1. Mg₃VO₄ in #35: r²SCAN shear modulus 125 GPa, Young's modulus 302 GPa
2. Heusler Pd₂MnAl: r²SCAN bulk modulus 154 GPa
3. hexagonal Rb₂GeF₆ in #186: a fit to the RPA's screening (on r2SCAN's bands) inverse range of the screening 1.44 Å⁻¹
4. Ca2RuIn in R3m: r²SCAN largest atomic moment 0.05 μB, magnetisation 0.00 T, size of the spin polarisation at Fermi level 1 %
5. Ir₄Ge₃ in #12: r²SCAN energy of formation -0.23 eV/atom
6. Fe5Co2Al7 in C2/m: r²SCAN bulk modulus 132 GPa
7. LaVMn2 in P2/c: r²SCAN volume 20.5 Å³/atom
8. Pd15P2 in R-3, (10-11) surface: r²SCAN surface energy 1.55 J/m2
9. SiTeSe in C2/c: r2SCAN+rVV10 volume 29.8 Å³/atom
10. AgSn₂Bi₃ in #156: r2SCAN+rVV10 density 8.38 g/cm³, energy above competing phases 20 meV/atom, cohesive energy 2.94 eV/atom, states at Fermi level 0.12 per eV per atom
11. NaVSO3F4 in P21/m, element: Na: PBEsol+U+V (each end's U and V by linear response) mean voltage for removing all the Na, by PBEsol+U+V 4.15 V
12. MnCuGa in Imma: r²SCAN shear modulus 78 GPa, Young's modulus 189 GPa
13. Th₄PaPt₄Cd in #83: r²SCAN bulk modulus 116 GPa
14. NbVO₄F₂ in #2: r2SCAN+rVV10 energy of formation -2.85 eV/atom
15. Ca₂TiO₄ in #55: r²SCAN bulk modulus 143 GPa
16. Y₃Fe₅O₁₂ in #230: r2SCAN+U volume 11.9 Å³/atom; vs observed: volume = 11.79 Å³/atom (diffraction)
17. Ba₂Mg₃O₅ in #63: r²SCAN net moment 0.00 μB/atom
18. KCaRu4P4 in P4/mmm: r²SCAN density 5.57 g/cm³, cohesive energy 5.07 eV/atom, states at Fermi level 0.275 per eV per atom
19. Cu(OH)Br in P21/c: HSE06+D3 largest atomic moment 0.73 μB, magnetisation 0.00 T, lead of parallel spins over the best other order -9 meV per magnetic atom
20. NiTi₆N₇ (010) surface in #12: r²SCAN work function 3.21 eV
21. MoAsO₄ in #9: r2SCAN+U volume 11.3 Å³/atom
22. AgMn₂GaTe₄ in #5: the RPA on the spins' coupling (on r2SCAN+U's orbitals) lead of parallel spins by the RPA -254 meV per magnetic atom
23. GaSb3O6 in P-3: r2SCAN+rVV10 volume 17.7 Å³/atom
24. Ba₂ReO₃N in #71: r²SCAN bulk modulus 136 GPa